First-principles data

With DFT-PBE, we obtain for Sr$_2$ZrTiO$_6$ in P4/mcc, #124 a computed band gap E$_g$ of 2.47 eV.

Calculations on CuS in P4$_2$/mmc, #131 with PBE+D4 yield a volume per atom of 17.7 A^3/atom. Measurements on CuS (P63/mmc) find a volume of 16.82 Å³/atom (55 K, diffraction).

With DFT-PBEsol, we obtain for PtNi$_3$Ge$_4$ in Pm, #6 (biaxially strained by +2.25% in the (100) plane) (remark: doubtful) an E$_{strain}$ of 7.982 meV per atom.

Calculations on a sheet of PbGeSe2Te with LDA (VWN) yield an average DOS within approximately ±0.2 eV of the Fermi level of 0.771 states/eV per atom.

With DFT-r2SCAN, we obtain for Pb$_2$SnSeTe$_2$ in Imm2, #44 (biaxially strained by +0.8% in the (010) plane) a lattice parameter a of 4.527 Å, a unit cell dimension b of 6.363 Å, a c of 13.72 Å, a calculated density of 7.290 g/cm³, an average nearest-neighbor distance ⟨d$_{NN}$⟩ of 3.072 Å and a shortest Sn nearest-neighbour distance of 3.084 Å.

With DFT-HSE06, we obtain for chalcopyrite CuGaSe$_2$ (-1% strain applied along the [001] axis) a computed E$_g$ (direct) of 1.359 eV. Experimentally, unstrained CuGaSe2 (chalcopyrite, I-42d) has a band gap of 1.67 eV.

Calculations on TiTaRe$_2$ in Pmmm, #47 (biaxially strained by -1% in the (010) plane) with DFT-PBEsol yield a longest center-to-vertex distance in the Ti coordination polyhedron of 2.712 Å and a perpendicular strain ε$_⊥$ along the (010) normal of 0.892 %.

Calculations on HfSiN in Cmmm, #65 with DFT-PBE yield a calculated density of 8.775 g/cm³, an average nearest-neighbor distance ⟨d$_{NN}$⟩ of 2.119 Å, a lattice parameter a of 7.304 Å, a unit cell dimension b of 7.381 Å, a c of 3.097 Å and a mean distance d$_{avg}$ of the 3 nearest atoms from the Si site of 2.151 Å.

With DFT (LDA), we obtain for a sheet of CrAsSe4 (-1.5% biaxial strain in its plane) a magnetic moment of 0.30 μ_B/atom.

Calculations on ScBN$_2$ in P-6m2, #187 with DFT (LDA) (remark: doubtful: it relaxed to a cell whose proportions differ from the given one's by over 8%) yield an average DOS within approximately ±0.2 eV of the Fermi level of 0.411 states/eV per atom and a Fermi velocity averaged over the Fermi surface of 1.846 10⁵ m/s.

With GFN1-xTB (tight binding), we obtain for TiS2 in P-3m1 (+3% biaxial strain in the (0001) plane, other dimensions held) (remark: doubtful: it relaxed to a cell whose proportions differ from the given one's by over 8%) an average DOS within approximately ±0.2 eV of the Fermi level of 0.446 states/eV per atom, a Fermi velocity averaged over the Fermi surface of 0.959 10⁵ m/s, an E$_{strain}$ of 12.98 meV per atom and an average in-plane stress (tensile positive) of 3.660 GPa.

With PET-MAD-S 1.6 (machine-learned potential), we obtain for Cd$_2$V$_2$O$_7$ in C2/m, #12 (biaxially strained by -2.4% in the (001) plane) a volume per atom of 13.8 A^3/atom. Experimentally, unstrained Cd2V2O7 (P-1) has a volume of 12.79 Å³/atom (296 K, diffraction).

With SevenNet-0 (machine-learned potential), we obtain for Pt$_6$CuSi in P4/mmm, #123 (at p = 1.5 GPa) a volume per atom of 14.8 A^3/atom.

With DFT-r2SCAN, we obtain for Cu3Au-type Pt$_3$Pb an average DOS within approximately ±0.2 eV of the Fermi level of 0.262 states/eV per atom and a Fermi velocity averaged over the Fermi surface of 3.131 10⁵ m/s.

Calculations on SnGeSi$_2$O$_8$ in P3, #143 (at p = 4 GPa) with LAK yield a directional harmonic mean hole mass ⟨1/m$_h$*⟩⁻¹ of 1.513 mₑ.

With PBE+D3(BJ), we obtain for MoSSe in P-6m2, #187 (remark: without LO-TO splitting) an ω$_{max}$(Γ) of 456 cm^-1. Experiment gives MoSSe (Janus 2H-type monolayer, P3m1) a highest zone-centre phonon of 441 cm⁻¹ (monolayer, 298 K, Raman).

Calculations on In8TeSSe6 in R3m (-2% biaxial strain in the (0001) plane) with PBE+D3 yield a computed E$_g$ (direct) of 0.675 eV.

With vdW-DF-cx, we obtain for AlCu in P4/mmm, #123 (biaxially strained by +2.25% in the (001) plane) (remark: doubtful) an E$_{strain}$ of 6.068 meV per atom.

Calculations on a 2D sheet of SnBiInTe$_4$ (under an in-plane biaxial strain of +0.75%) with DFT-PBE yield a m$_e$* of 0.27 mₑ.

With DFT-PBE, we obtain for PtNiGe$_2$ in Pmc2$_1$, #26 (+1% strain applied along the [001] axis) a longest center-to-vertex distance in the Pt coordination polyhedron of 2.936 Å and a mean transverse normal strain of -0.391 %.

With DFT-PBEsol, we obtain for Pt in Im-3m a calculated density of 21.31 g/cm³, an average nearest-neighbor distance ⟨d$_{NN}$⟩ of 2.703 Å, a lattice parameter a of 3.121 Å and a shortest distance between platinum and a neighbouring atom of 2.703 Å. In experiments on Pt (cubic close-packed, Fm-3m), the density is 21.46 g/cm³.

Calculations on SrPdZnGe$_2$ in I-4m2, #119 with PET-OMat-S (machine-learned potential) yield a lowest zone-center optical phonon frequency (negative if imaginary) of 45.39 cm^-1.

With DFT-r2SCAN, we obtain for ZrNb$_5$N$_6$ in R32, #155 a formation energy of -1.44 eV atom⁻¹.

With PBE0@PBE, we obtain for Ba$_2$BiNbO$_6$ in Pmm2, #25 a computed E$_g$ (direct) of 4.077 eV. As measured, Ba2BiNbO6 (double perovskite, R-3) has a smallest direct gap of 3.24 eV (film, UV-vis transmission and reflection).

Calculations on SrFeNO$_2$ in P4/mmm, #123 with DFT-PBE yield a formation energy of -1.15 eV atom⁻¹.

With PBE+D3(BJ), we obtain for AgScBr$_4$ in R-3m, #166 a computed band gap E$_g$ of 0.00 eV.

Calculations on In$_2$AlN$_3$ in I-4m2, #119 (at the lattice parameters of Ga$_2$AlN$_3$) with PBEsol0 yield a computed band gap E$_g$ of 2.95 eV.

With SevenNet-l3i5 (machine-learned potential), we obtain for MgCd$_2$ZnO$_4$ in P3m1, #156 (biaxially strained by -2.4% in the (10-10) plane) an E$_{strain}$ of 7.163 meV per atom and an average in-plane stress (tensile positive) of -3.221 GPa.

With DFT-r2SCAN, we obtain for Li$_2$Sr$_6$SbAsO$_{12}$ in R-3, #148 a m$_e$* of 0.45 mₑ.

Calculations on ilmenite-type ZnSiO$_3$ in R-3, #148 with PBE0 yield a computed E$_g$ (direct) of 6.436 eV.

Calculations on SiSn in Fm-3m with DFT (LDA) yield a volume per atom of 21.2 A^3/atom.

Calculations on trigonal Al2GaInN4 in No. 156 with DFT-PBE yield a computed band gap E$_g$ of 1.20 eV.